Calculated properties

PBE0@PBE predicts that a free-standing 2D crystal of ordered SnSe$_{0.5}$S$_{1.5}$ (P-3m1) (thickness of 2 layers) has an electron affinity of 4.72 eV.
AM05+SOC gives ordered Sn$_{0.5}$Ge$_{0.5}$ (R3m) a density of states within about 0.4 eV of the Fermi level of 0.160 states/eV per atom.
DFT (PBE) predicts that the (11-20) surface of Sc3AlN4 (R-3m) (6.3 Å film) has a mean distance to the nearest neighbour of 2.007 Å, a distance between the film's outermost nuclei of 4.643 Å and a shortest distance between two atoms of 1.887 Å.
DFT (PBEsol) gives a phosphorus atom occupying an oxygen lattice site (P$_{O}$) (site 2 of 2) in strontium titanium oxide (SrTiO$_{3}$) (P4/mmm) (+1% (001) epitaxial strain, dopant fraction 1/18) a net spin moment of the cell of 1 μB and a largest spin moment on one atom of 0.303 μB.
DFT-LDA gives the (110) facet of lead telluride (PbTe) (Fm-3m) (9.0-Å-thick slab) a surface energy of 0.40 J/m2.
DFT-LDA predicts that an intermetallic AgIn(11-20) slab (P3m1) (9.4-Å-thick slab) (remark: doubtful) has a density of states within about 0.2 eV of the Fermi level of 0.319 states/eV per atom.
DFT (PBE) predicts that a neutral germanium-on-silicon antisite (Ge$_{Si}$) (site 2 of 2) in ordered Ge$_{0.25}$Si$_{0.75}$O$_{2}$ (Cmmm) (supercell size: 24 atoms) has a mean outward shift of the defect site's first shell of neighbours of 0.066 Å and a largest shift of a host atom of 0.084 Å.
DFT (r2SCAN) gives a Ge1 Ni1 Pt1 Si1(010) slab (P2$_{1}$/m) (5.4-Å-thick slab) a work function of 4.79 eV.
DFT (r2SCAN) gives the (110) facet of roquesite (CuInS$_{2}$) (7.8-Å-thick slab) a mean distance to the nearest neighbour of 2.297 Å, a distance between the film's outermost nuclei of 6.263 Å and a shortest distance between two atoms of 2.201 Å.
DFT (r2SCAN) gives a L12 PtCu$_{3}$(111) slab (10.8-Å-thick slab) a calculated band gap of 0.00 eV. As measured, bulk PtCu3 (ordered L1_2, Pm-3m) has a band gap of 0 eV (metallic, no gap).
DFT (PBE) predicts that a neutral calcium monovacancy (V$_{Ca}$) in rock-salt CaSe (Fm-3m) (Se-rich limit, 32-atom supercell) (remark: doubtful: it includes the strain energy of another functional's geometry) has a formation energy of 2.40 eV.
DFT (r2SCAN) predicts that a β-Ga$_{2}$O$_{3}$(001) slab (22.3-Å-thick slab) has an ionization potential of 7.06 eV.
rVV10 gives orthorhombic SnS (Pnma) a volume of 26.0 Å³/atom. Experimentally, it has a volume of 24.54 Å³/atom (diffraction).
DFT (PBEsol) predicts that a Hg1 O4 S1(100) slab (Pmn2$_{1}$) (6.6-Å-thick slab) has an electron affinity of 5.69 eV.
DFT (PBEsol) gives the (010) surface of CuSe2 (Pnnm) (6.1 Å film) a mean distance to the nearest neighbour of 2.418 Å, a distance between the film's outermost nuclei of 4.489 Å and a shortest distance between two atoms of 2.410 Å.
DFT-LDA predicts that CrCoCu (Imm2) (remark: doubtful: it includes the strain energy of another functional's geometry) has a formation energy of 0.14 eV/atom.